Within PET-OMAD-S (machine-learned potential), Al2AgCuSe4 (space group I-4) is found to have an arithmetic mean of the Voigt and Reuss shear moduli of 20.82 GPa, a Hill Young's modulus EH of 56.40 GPa, a largest normal-mode wavenumber at the simulation cell's Brillouin-zone center of 355.4 1/cm, an enthalpy of mixing ΔH_mix from the I-42d end members AgAlSe2 and CuAlSe2 of 8.205 meV per atom, a ν_VRH of 0.355 and a longitudinal sound velocity vl (polycrystalline) of 4.318 km s⁻¹.
Within DFT-r2SCAN, L11 PdPt is found to have a bulk modulus K of 232 GPa.
Within DFT-PBEsol, AgIrBa2C (space group P4/mmm) is found to have a heat of formation of -0.1 eV per atom.
Within DFT-r2SCAN, ZrVIr (space group Imma) is found to have an electron-phonon coupling parameter of 0.435 and an electronic mean free path ℓ at 300 K of 4.573 nm.
Zn2SSe (space group R3m) was studied in MACE-MPA-0+D3(BJ) (machine-learned potential), where its average volume per atom equals 21 A^3/atom.
SnTlYI6 (space group P312) was studied in DFT-PBEsol, where its bulk modulus K equals 14 GPa.
Within mBEEF, half-Heusler TiIrAs (space group F-43m) (at 2 GPa) is found to have an average volume per atom of 17 A^3/atom.
ZrSi2CGe2 (space group Imm2) (+3% biaxial strain in the (100) plane) was studied in PET-OMat-S (machine-learned potential), where its frequency of the lowest Γ-point optical mode (negative values denote imaginary frequencies) equals 59.46 1/cm.
Within DFT-r2SCAN, PdMoTa4 (space group P4/mmm) is found to have a ρλ product along [001] of 11.82 10⁻¹⁶ Ω m².
LuHOSe (space group P21/m) was studied in DFT-HSE06, where its calculated smallest direct gap equals 3.772 eV.
Within PET-OMAD-S (machine-learned potential), GaP (space group P42/mnm) is found to have an average volume per atom of 21 A^3/atom. Experiment gives GaP (F-43m) a volume of 20.24 Å³/atom (diffraction).
Hf4C2SbP (space group P-6m2) was studied in HISS, where its calculated energy gap equals 0.0 eV.
ordered In0.2Ga0.8P0.6Sb0.4 (space group R3m) (+1.5% (0001) biaxial strain) was studied in DFT-PBEsol, where its frequency of the lowest Γ-point optical mode (negative values denote imaginary frequencies) equals 36.61 1/cm.
Within DFT-PBEsol, B19 IrMo (+2% (001) biaxial strain) (remark: doubtful: differences from other cells or methods may come from unequal k-meshes, smearings or other settings) is found to have a frequency of the lowest Γ-point optical mode (negative values denote imaginary frequencies) of 79.02 1/cm.
Within DFT-PBEsol, ZnPb5S5Te (space group Cm) is found to have a heat of formation of -0.5 eV per atom.
Within DFT (LDA), CdMn2TiO6 (space group R3) is found to have a magnetic moment per atom of 0.8 μ_B/atom.
Within DFT-r2SCAN, Ag3CuSi2Se6 (space group P1) (remark: without LO-TO splitting) is found to have a highest-frequency Γ mode without LO–TO splitting of 452 1/cm.
Cs2TiBr5I (space group I4mm) was studied in r2SCAN+rVV10, where its heat of formation equals -1.9 eV per atom.
Within DFT-PBEsol, TaNaKRbSe4 (space group I-4) is found to have a ⟨ε∞⟩ of 4.131, a directionally averaged long-wavelength refractive index of 2.033 and an optical anisotropy Δn (ne − no) of -0.012.
Within r2SCAN-L, ordered Sr0.5Ca0.5PtGeSi2 (space group Amm2) is found to have an average volume per atom of 19 A^3/atom.
Within PET-OMAD-S (machine-learned potential), ordered Cs0.5Rb0.5Te (space group Pmc21) is found to have a polycrystalline shear wave velocity of 1.302 km s⁻¹ and a θD from elastic constants of 125.5 K.
In2Sn2Te5 (space group P-3m1) was studied in r2SCAN+SOC, where its DOS within ~0.2 eV of EF equals 0.196 states/eV per atom.
Within DFT-r2SCAN, ferroelectric TaLiO3 (pressure: 10 GPa) is found to have a volumetric change of -6.291 %.
hexagonal SnNi3 (+1.6% (10-10) biaxial strain) was studied in DFT (LDA) (remark: without LO-TO splitting), where its highest-frequency Γ mode without LO–TO splitting equals 270 1/cm.
K2Fr2OCl2 (space group I4/mmm) was studied in DFT-HSE06 (remark: without LO-TO splitting), where its highest-frequency Γ mode without LO–TO splitting equals 254 1/cm.
Within HISS, MgLaYAl (space group F-43m) is found to have an elastic modulus C44 of 59.41 GPa, a ν_VRH of 0.201, a longitudinal sound velocity vl (polycrystalline) of 4.907 km s⁻¹, a polycrystalline shear wave velocity of 3.003 km s⁻¹ and a θD from elastic constants of 328.8 K.
SnSiS4 (space group I-4) was studied in DFT-HSE06, where its calculated energy gap equals 3.4 eV.
RhAgCs2F6 (space group Fm-3m) was studied in DFT-r2SCAN, where its average volume per atom equals 17 A^3/atom.
Within AM05, BiSr2F2 (space group I4/mmm) is found to have a calculated energy gap of 0.0 eV.
Within mBEEF, NiMoNbTa (space group F-43m) is found to have a heat of formation of -0.1 eV per atom.
SnInAgTe3Se (space group P1) was studied in DFT-r2SCAN, where its calculated energy gap equals 0.9 eV.
Within DFT-PBEsol, MoZnO4 (space group P21/c) (-1.5% biaxial (001) strain at constant perpendicular cell length) is found to have an E(ε) − E(0) of 1.025 meV per atom and a direction-averaged in-plane stress σip (positive for tension) of -0.330 GPa.